DFT results

Q: What does DFT-PBEsol give for Al2AsP [P-4m2, #115] (1 + 1 superlattice)?
A: The average κL at 300 K is 50.76 W/m·K, the κ_lat ⊥ c at 300 K is 53.78 W/m·K, the κL,c(300 K) is 44.72 W/m·K and the average lattice thermal conductivity of the isotopically pure crystal at 300 K is 50.76 W/m·K.

Task: estimate the DFT-r2SCAN result for vanadium metal [Im-3m, #229] (+0.75% biaxial strain in the (110) plane).
Answer: cell volume per atom 13.3 Å³/atom
Experiment gives unstrained V (Im-3m) a volume of 13.73 Å³/atom (diffraction).

Task: estimate the DFT-PBEsol result for Ru2RhNi [P3m1, #156].
Answer: ⟨ρλ⟩ (orientational average) 5.588 10⁻¹⁶ Ω m², ρ0λ within the basal plane 5.405 10⁻¹⁶ Ω m², c-axis resistivity–mean free path product 5.992 10⁻¹⁶ Ω m², Poisson's ratio from the Hill-averaged bulk and shear moduli 0.302, isotropic aggregate VP 6.337 km/s and transverse wave speed cT in a polycrystalline solid 3.376 km/s

Task: estimate the SCAN result for InAlP2 [P3m1, #156] (-1.5% biaxial strain in the (0001) plane).
Answer: electron effective mass m* 0.36 mₑ

Task: estimate the DFT-PBEsol result for hcp scandium [P63/mmc, #194].
Answer: density of states N(E) averaged over approximately EF ± 0.2 eV 1.937 states/eV per atom, mean carrier speed at the Fermi energy 2.386 10⁵ m/s, G_VRH 34.27 GPa, polycrystalline Young's modulus (Hill) 85.77 GPa, elastic modulus C11 107.0 GPa and elastic modulus C12 39.04 GPa
Measurements on it find a shear modulus of 28.8 GPa (296 K, low reliability), a Young's modulus of 77.6 GPa (single crystal, Hill average of measured single-crystal constants), a C11 of 98.1 GPa (α, close-packed hexagonal, single crystal, 300 K) and a C12 of 45.7 GPa (α, close-packed hexagonal, single crystal, 300 K).

Task: estimate the DFT-PBE result for Ta3VC4 [Cmmm, #65].
Answer: density of states N(E) averaged over approximately EF ± 0.2 eV 0.381 states/eV per atom

Q: What does DFT-PBEsol give for CsCl-type YZn (+2% biaxial strain in the (001) plane)?
A: The ρph(300 K) in the ab plane is 59.04 μΩ cm, the c-axis electron-phonon resistivity at 300 K is 81.78 μΩ cm, the electron-phonon interaction constant lambda is 0.836 and the electron MFP at 300 K is 2.027 nm.
Experiment gives unstrained YZn (β' (ordered beta-brass type), Pm-3m) a resistivity of 30 μΩ cm (single crystal, 298 K, approximate value).

Task: estimate the DFT-r2SCAN result for wurtzite aluminium nitride (at 1.5 GPa).
Answer: cell volume per atom 10.3 Å³/atom
As measured, AlN (P63mc) at ambient pressure has a volume of 10.43 Å³/atom (diffraction).

Q: What does GLLB-SC give for β-cristobalite SiO2 [I-42d] (-1.5% biaxial strain in the (110) plane)?
A: The calculated band gap Eg is 10.42 eV.
Experiment gives unstrained SiO2 (α-quartz, P3121) a band gap of 8.9 eV.

Q: What does PET-OMat-S (machine-learned potential) give for Pd2GeSi [P4/mmm, #123]?
A: The wavenumber of the lowest-lying optical phonon at the Brillouin zone centre (negative if imaginary) is 54.66 cm-1.

Task: estimate the DFT-PBEsol result for AlBP2 [R3m, #160] (-0.8% uniaxial strain along [0001]).
Answer: wavenumber of the lowest-lying optical phonon at the Brillouin zone centre (negative if imaginary) 127.2 cm-1

Task: estimate the DFT-PBEsol result for defect chalcopyrite HgGa2S4 [I-4].
Answer: hole conductivity effective mass (directional harmonic mean) 0.379 mₑ, G_VRH 22.90 GPa, polycrystalline Young's modulus (Hill) 57.95 GPa, elastic modulus C11 59.31 GPa and elastic modulus C12 27.59 GPa

Q: What does DFT-PBEsol give for B2NP [P3m1]?
A: The lattice parameter a is 2.876 Å, the unit-cell edge length c is 4.853 Å, the ρ is 3.181 g/cm3, the mean nearest-neighbour distance is 1.689 Å, the shortest P–neighbor distance in the first coordination shell is 1.844 Å and the longest P–X distance (X = first-shell neighbor) is 1.974 Å.

Task: estimate the DFT-PBEsol result for Li2CAs2 [I4/mmm, #139].
Answer: formation energy per atom 0.26 eV atom⁻¹

Task: estimate the DFT-PBEsol result for SrLa [P4/mmm, #123] (remark: doubtful: the cell and its end members may not have kept one structure).
Answer: mixing energy relative to Sr and La in the Fm-3m structure 199.8 meV atom⁻¹

Task: estimate the DFT-r2SCAN result for Au3Pb [Pm-3m, #221] (on the lattice of Pd3Pb).
Answer: calculated band gap Eg 0.00 eV